Simulation summary

formula  symmetry  case  functional  result  experiment
Ni3Bi4  C2/m  +1% biaxial strain in the (001) plane  DFT-PBE  computed E_gap 0.00 eV  -
PbBr2 (lead bromide)  -  2D sheet  DFT-PBEsol  average in-plane Young's modulus of the sheet 14.12 N/m  -
Rb2CdF2Cl2  No. 123  -  r2SCAN+D3(BJ)  enthalpy of formation -2.36 eV/atom  -
C14 HfFe2  -  -  DFT-PBE  electronic DOS in a window of about ±0.4 eV centered on the Fermi energy 0.846 states/eV per atom; DOS spin polarization near E_F -6.19 %; largest local spin magnetic moment μ_spin 1.857 Bohr magnetons  -
HgZnS2  No. 186  -  DFT-PBE  computed E_gap 0.47 eV  -
NaLaRu2O6  Amm2  +3% biaxial strain in the (001) plane  MACE-MPA-0 (machine-learned potential)  E(ε) − E(0) 16.50 meV atom⁻¹; mean in-plane stress (negative in compression) 7.303 GPa  -
B2 RuGa  Pm-3m  -  DFT-r2SCAN  volume 13.5 Å^3/atom  volume 13.64 Å³/atom (diffraction)
RbKCoO2  No. 19  -  DFT-r2SCAN  largest local spin magnetic moment μ_spin 2.420 Bohr magnetons  -
In4Se3S  No. 8  -1.5% biaxial strain parallel to (100)  PET-MAD-S 1.6+D3(BJ) (machine-learned potential)  E(ε) − E(0) 3.354 meV atom⁻¹; mean in-plane stress (negative in compression) -1.360 GPa  -
Tl2CdSnTe4  No. 121  under uniaxial strain of -1.5% in the [110] direction  MS2  computed minimum direct band gap 0.679 eV  -
Mg4CuS5  No. 139  -  SevenNet-0 (machine-learned potential)  frequency of the lowest Γ-point optical mode (negative values denote imaginary frequencies) -47.81 cm^-1  -
tetragonal barium titanate  -  -  GW (G0W0 from LDA)  computed minimum direct band gap 3.672 eV  smallest direct gap 3.05 eV (298 K, optical absorption)
TaGaP  No. 189  under uniaxial strain of +1% in the [0001] direction  DFT-PBE  electronic DOS in a window of about ±0.2 eV centered on the Fermi energy 0.476 states/eV per atom; E(ε) − E(0) 0.553 meV atom⁻¹; uniaxial normal stress (compression negative) 1.134 GPa  -
Pd2InAl3  Fmm2  -  MS2  computed E_gap 0.00 eV  -
SiSe2 (silicon diselenide)  No. 72  (100) biaxial strain, ε_∥ = +1.5%, ε_⊥ = 0  PBE+D3(BJ)  frequency of the lowest Γ-point optical mode (negative values denote imaginary frequencies) 53.54 cm^-1; average electronic part of the relative permittivity 5.408; n_∞ (orientational average) 2.326  -
Pb2HfZrO6  No. 123  5 GPa  DFT-PBE  cell length a 4.129 angstrom; unit-cell parameter c 8.261 angstrom; density 9.197 g/cm³; mean NN distance 2.231 angstrom  -